{"formula": "platinum disulfide", "sg": "P63mc, no. 186", "case": "in the unit cell of PbS2", "xc": "HSE12s", "computed direct gap E_g,dir [eV]": 1.503, "directional harmonic mean hole mass ⟨1/m_h*⟩⁻¹ [mₑ]": 0.986}
{"formula": "wurtzite gallium phosphide", "sg": "P63mc, no. 186", "case": "sheared by +4.5% between the [1-100] and [0001] axes", "xc": "B1WC", "computed direct gap E_g,dir [eV]": 2.119, "experiment": "GaP (P63mc): band gap 2.19 eV (nanostructure, film, 10 K, photoluminescence excitation)"}
{"formula": "ordered BaHg2Si1.5Ge0.5O7", "sg": "Pm, no. 6", "xc": "DFT (LDA)", "computed direct gap E_g,dir [eV]": 1.087}
{"formula": "Na4GaBr5", "sg": "C2/m, no. 12", "case": "in the unit cell of Na4GaI5", "xc": "DFT-HSE06", "computed direct gap E_g,dir [eV]": 4.473}